First-principles data

SnInAg (Ima2, #46)
functional: DFT (r2SCAN)
atomic volume: 23.0 Å^3/atom

Zn₃MnO₄ (P4̄3m, #215)
functional: hybrid DFT (HSE06)
atomic volume: 12.3 Å^3/atom

TiZrBa₂O₆ (Fm3̄m, #225), -0.75% uniaxial strain along [111]
functional: rigid-ion Morse (force field)
atomic volume: 13.7 Å^3/atom

Al (P6/mmm)
functional: hybrid DFT (HSE06)
atomic volume: 17.0 Å^3/atom
experimental value: Al (Fm-3m): volume = 16.60 Å³/atom (diffraction)

In2Al4As3PSb2 (C2)
functional: PET-MAD-S 1.6 (machine-learned potential)
atomic volume: 26.2 Å^3/atom

In₂Rh₃Sc₂ (R3̄m, #166)
functional: DFT (r2SCAN)
atomic volume: 18.2 Å^3/atom

Cd4Zn3S6Se (R3m), at 3 GPa
functional: hybrid DFT (HSE06)
atomic volume: 22.5 Å^3/atom

strontium monotelluride (P6₃/mmc, #194), +2.4% uniaxial strain along [11-20]
functional: PET-MAD-S 1.6 (machine-learned potential)
atomic volume: 38.3 Å^3/atom

MgBaO₂ (P4/nmm, #129)
functional: PBEsol+D3(BJ)
atomic volume: 14.7 Å^3/atom

Cu₃SbS₄ (P4̄3m, #215)
functional: DFT (PBEsol)
atomic volume: 19.0 Å^3/atom
experimental value: Cu3SbS4 (I-42m): volume = 19.55 Å³/atom (diffraction)

PbK₂Se₂O₈ (R3̄m, #166)
functional: DFT (PBEsol)
atomic volume: 15.2 Å^3/atom

Ga₄PAs₂Sb (I4̄, #82), -3% uniaxial strain along [110]
functional: DFT (r2SCAN)
atomic volume: 23.1 Å^3/atom

PbSn₃Co₂ (Fmm2, #42), at 6 GPa
functional: HISS+SOC
atomic volume: 17.1 Å^3/atom

AuBaP (P6₃/mmc, #194)
functional: WC
atomic volume: 25.0 Å^3/atom

AuRb₂CsC₄N₄ (Cc, #9)
functional: PET-MAD-S 1.6 (machine-learned potential)
atomic volume: 23.5 Å^3/atom

HfTi2GeO8 (P2/m)
functional: hybrid DFT (HSE06)
atomic volume: 10.6 Å^3/atom

CaRh2C2 (Fddd)
functional: DFT (PBEsol)
atomic volume: 13.4 Å^3/atom

GaIr₂Sr₂Ge (P4mm, #99)
functional: r2SCAN-L
atomic volume: 23.3 Å^3/atom

InCuNi (F4̄3m, #216)
functional: TM
atomic volume: 16.0 Å^3/atom

Ta₄As₅P₃ (P1, #1)
functional: hybrid DFT (HSE06)
atomic volume: 17.0 Å^3/atom

TiGe3N4O2 (P1)
functional: hybrid DFT (HSE06)
atomic volume: 14.6 Å^3/atom

MgCa₂SrO₄ (Cmmm, #65)
functional: rigid-ion Morse (force field)
atomic volume: 13.3 Å^3/atom

AlGa₃N₂Sb₂ (Cm, #8)
functional: DFT (r2SCAN)
atomic volume: 20.1 Å^3/atom

bismuth oxyselenide (I4/mmm, #139)
functional: AM05
atomic volume: 18.3 Å^3/atom
experimental value: volume = 18.49 Å³/atom (diffraction)

Tl₂Os (I4/mmm, #139)
functional: PET-OMAD-S (machine-learned potential)
atomic volume: 21.0 Å^3/atom

InY₅ (P4/mmm, #123)
functional: hybrid DFT (HSE06)
atomic volume: 31.5 Å^3/atom

calcium monoaluminate (P2₁/m, #11), -1.6% biaxial strain in the (001) plane
functional: DFT (r2SCAN)
atomic volume: 10.1 Å^3/atom
experimental value: unstrained CaAl2O4 (P21/c): volume = 12.76 Å³/atom (diffraction)

NaAl2S3I (Cm), -2.25% biaxial strain in the (001) plane
functional: r2SCAN+rVV10
atomic volume: 25.2 Å^3/atom

PbCuPtMg (F4̄3m, #216)
functional: DFT (PBEsol)
atomic volume: 17.4 Å^3/atom

Mo₂RuNb (F4̄3m, #216)
functional: DFT (PBEsol)
atomic volume: 15.4 Å^3/atom

AlIn₄Sb₃P₂ (Cm, #8), -0.5% biaxial strain in the (001) plane
functional: DFT (PBEsol)
atomic volume: 29.3 Å^3/atom

vacancy-ordered double perovskite cesium hexabromotellurate (Fm3̄m, #225)
functional: PET-MAD-S 1.6 (machine-learned potential)
atomic volume: 37.5 Å^3/atom
experimental value: volume = 35.85 Å³/atom (diffraction)